{"compound": "Mo2WCrO12", "space_group": "P1", "method": "revTPSS", "remark": "doubtful: it includes the strain energy of another functional's geometry", "ΔH_f [eV/atom]": -1.71}
{"compound": "InAlSc6Y2N10", "space_group": "P1", "method": "DFT (PBEsol)", "remark": "doubtful: it includes the strain energy of another functional's geometry", "ΔH_f [eV/atom]": -1.65}
{"compound": "MgZn3O4", "space_group": "Cm", "method": "DFT (PBEsol)", "ΔH_f [eV/atom]": -1.80}
{"compound": "Cs4PF", "space_group": "Pmn21", "method": "WC", "ΔH_f [eV/atom]": -1.18}
{"compound": "SnTi2HfO8", "space_group": "Imm2", "method": "r2SCAN meta-GGA", "ΔH_f [eV/atom]": -3.10}
{"compound": "Ge2TeSe", "space_group": "Pmc21", "method": "DFT-LDA", "remark": "doubtful: it includes the strain energy of another functional's geometry", "ΔH_f [eV/atom]": -0.09}
{"compound": "In2Al3As4Sb", "space_group": "Cm", "method": "DFT (PBE)", "ΔH_f [eV/atom]": -0.34}
{"compound": "Ge2AsP", "space_group": "Cm", "system": "sheet, 1 layer", "method": "DFT-LDA", "remark": "doubtful: it includes the strain energy of another functional's geometry", "ΔH_f [eV/atom]": 0.07}
{"compound": "PtCoO2", "space_group": "R-3m", "method": "DFT (PBEsol)", "ΔH_f [eV/atom]": -0.94}
{"compound": "beta-MoB", "space_group": "Cmcm", "method": "MACE-MPA-0 (machine-learned potential)", "ΔH_f [eV/atom]": -0.51, "expt.": "MoB (phase not stated): formation enthalpy = -88 kJ/mol, or -0.456 eV/atom"}
{"compound": "Nb4P4SeS3", "space_group": "C2", "method": "r2SCAN meta-GGA", "remark": "doubtful: it includes the strain energy of another functional's geometry", "ΔH_f [eV/atom]": -0.93}
{"compound": "Sn2SiGeO8", "space_group": "Immm", "method": "revPBE", "remark": "doubtful: it includes the strain energy of another functional's geometry", "ΔH_f [eV/atom]": -1.58}
{"compound": "ilmenite-type calcium tin oxide", "method": "DFT (PBE)", "ΔH_f [eV/atom]": -2.27}
{"compound": "Ni2CoGe6", "space_group": "Immm", "method": "rSCAN", "remark": "doubtful: it includes the strain energy of another functional's geometry", "ΔH_f [eV/atom]": -0.08}
{"compound": "GeSi2C2Sn", "space_group": "Imm2", "method": "SevenNet-l3i5 (machine-learned potential)", "ΔH_f [eV/atom]": 0.17}
{"compound": "Ti2SiGe", "space_group": "C2/m", "method": "rSCAN", "ΔH_f [eV/atom]": -0.50}
{"compound": "Sn2Ca2SiGeO10", "space_group": "C2", "method": "DFT (PBEsol)", "ΔH_f [eV/atom]": -2.40}
{"compound": "Ta3Mn3Sn2", "space_group": "P-6m2", "method": "DFT (PBE)", "remark": "doubtful: it includes the strain energy of another functional's geometry", "ΔH_f [eV/atom]": 0.14}
{"compound": "Zn2Mg4S3Te3", "space_group": "Cm", "method": "r2SCAN meta-GGA", "ΔH_f [eV/atom]": -1.09}
{"compound": "AlCuAg", "space_group": "Imm2", "method": "DFT-LDA", "remark": "doubtful: it includes the strain energy of another functional's geometry", "ΔH_f [eV/atom]": -0.14}
{"compound": "PbAu2Ca2", "space_group": "P4/mbm", "method": "PBE+D3", "remark": "doubtful: it includes the strain energy of another functional's geometry", "ΔH_f [eV/atom]": -0.71}
{"compound": "In6Se5S", "space_group": "Cm", "method": "PBE+D3(BJ)", "ΔH_f [eV/atom]": -0.50}
{"compound": "InZnNiSb", "space_group": "P3m1", "method": "DFT (PBE)", "ΔH_f [eV/atom]": -0.13}
{"compound": "TaTiSi4", "space_group": "Amm2", "method": "DFT (PBE)", "remark": "doubtful: it includes the strain energy of another functional's geometry", "ΔH_f [eV/atom]": -0.43}
{"compound": "Sn4Pd", "space_group": "Ccce", "method": "PET-OMAD-S (machine-learned potential)", "ΔH_f [eV/atom]": -0.29, "expt.": "formation enthalpy = -135 kJ/mol"}
{"compound": "SnSi7C4Ge4", "space_group": "P3m1", "method": "DFT (PBEsol)", "ΔH_f [eV/atom]": 0.35}
{"compound": "Fe8W3Ti", "space_group": "P3m1", "method": "DFT-LDA", "ΔH_f [eV/atom]": -0.25}
{"compound": "dimolybdenum nitride", "space_group": "P63/mmc", "method": "DFT (PBE)", "ΔH_f [eV/atom]": -0.30, "expt.": "Mo2N (phase not stated): formation enthalpy = -19.5 kcal/mol (298.15 K, combustion calorimetry)"}
{"compound": "Sb4Se3S3", "system": "free-standing 2D crystal", "method": "DFT (PBEsol)", "ΔH_f [eV/atom]": -0.23}
{"compound": "Al4SbAs3", "space_group": "P-43m", "method": "SCAN", "ΔH_f [eV/atom]": -0.47}
{"compound": "molybdenum phosphide", "space_group": "P-6m2", "method": "DFT (PBE)", "remark": "doubtful: it includes the strain energy of another functional's geometry", "ΔH_f [eV/atom]": -0.66}
{"compound": "La4N3F3", "space_group": "P2/m", "method": "DFT (PBE)", "remark": "doubtful: it includes the strain energy of another functional's geometry", "ΔH_f [eV/atom]": -2.71}